| formula | space group | functional | remark | result | measured |
|---|---|---|---|---|---|
| SiS2 | P21/c | r2SCAN+rVV10 | - | calculated Eg 3.36 eV | - |
| TeSeO4 | P42/n | the Bethe-Salpeter equation (on r2SCAN's bands) | - | Bethe-Salpeter binding energy Eb of the first singlet exciton 0.632 eV; E(first bright exciton) − E(S1) 380 meV; splitting between the lowest singlet and the first non-dark singlet 380 meV; ΔEST 268.1 meV | - |
| titanium niobium boride Ti3Nb2B2 | Cmmm | DFT (r2SCAN) | - | atomic volume 13.7 Å3/atom | - |
| ThCr2Si2-type Ir2LaSi2 (001) | - | DFT (r2SCAN) | - | specific surface energy 1.40 J/m^2 | - |
| argutite (germanium dioxide) | - | first-order quasi-harmonic phonons in HSE06 (with r2SCAN's k-mesh correction) | - | max. CLTE in any direction (300 K, HSE06) 6.9 ×10⁻⁶ K⁻¹ | - |
| As2GeTe4 | C2/m | hybrid DFT (HSE06) | - | calculated Eg^dir 0.57 eV | - |
| intermetallic IrAl4 | C2/m | DFT (r2SCAN) | - | atomic volume 16.8 Å3/atom | - |
| yttrium copper oxide YCuO2 | P2/c | r2SCAN+U | - | total magnetic moment per atom 0.00 Bohr magnetons per atom | - |
| BaKO6TaTi | R3m | DFT (r2SCAN) | - | ion-clamped dielectric constant 5.12; lowest optical phonon frequency ω_opt(Γ) 141 1/cm; highest Γ-point phonon frequency including LO–TO splitting 848 1/cm; mean infrared-active phonon frequency 164 1/cm | - |
| indium aluminum oxide InAlO3 | Pna21 | DFT (r2SCAN) | - | formation enthalpy -2.51 eV atom⁻¹ | - |
| Al2(CN2)3 | R-3c | r2SCAN+rVV10 | - | K0 114 GPa | - |
| β-germanium nitride (11-20) | P63/m | DFT (r2SCAN) | - | specific surface energy 1.62 J/m^2 | - |
| calcium bismuth telluride Ca3Bi2Te6 | P2/m | r2SCAN+rVV10 | - | shear modulus G 20 GPa; Young's modulus (Y) 50 GPa | - |
| thallium lead indium selenide TlPb2InSe4 | Cmmm | DFT (r2SCAN) | - | formation enthalpy -0.65 eV atom⁻¹ | - |
| tantalum zinc carbide Ta3Zn3C | Fd-3m | DFT (r2SCAN) | - | shear modulus G 127 GPa; Young's modulus (Y) 312 GPa | - |
| TeO2 | Fdd2 | HSE06+D3 | - | calculated Eg^dir 5.30 eV; calculated Eg (with SOC) 4.34 eV; volumetric mass density 5.83 g/cm3; E_compound − E_competing phases 31 meV per atom | TeO2 (P41212): band gap = 3.58 eV (powder, 295 K, diffuse reflectance); TeO2 (alpha-TeO2 (paratellurite), P41212): smallest direct gap = 3.79 eV (powder, diffuse reflectance spectroscopy); TeO2 (paratellurite, P41212): density = 5.99 g/cm³ (298 K) |
| H4Lu2O2Sr | I4/mmm | DFT (r2SCAN) | - | atomic volume 13.3 Å3/atom | - |
| HfGeSi | Cmcm | r2SCAN+rVV10 | - | K0 132 GPa | - |
| MgTaNb2O3 | P4/mmm | DFT (r2SCAN) | - | shear modulus G 75 GPa; Young's modulus (Y) 202 GPa | - |
| CrO24P6Ti3 | R3 | hybrid DFT (HSE06) | - | formation enthalpy -2.38 eV atom⁻¹ | - |
| GaCrF6 | R32 | Boltzmann equation in the hybrid HSE06 | without scattering by spins | HSE06 Boltzmann-transport lattice thermal conductivity anisotropy (highest/lowest direction) at room temperature 1.41; lattice thermal conductivity along the least conductive direction at room temperature (BTE, HSE06) 6.92 W/m·K; average lattice thermal conductivity at room temperature (HSE06) 7.9 W/m·K | - |
| intermetallic PdPb (10-10) | P63/mmc | DFT (r2SCAN) | - | specific surface energy 0.75 J/m^2 | - |
| NO3S4TaZr3 | C2/m | DFT (r2SCAN) | - | atomic volume 17.1 Å3/atom | - |
| Bi4S3Te3 | R3m | hybrid DFT (HSE06) | - | calculated Eg^dir 0.73 eV | Bi2Te1.5S1.5 (alloy, R-3m): band gap = 0.2 eV (ARPES at 10-80 K) |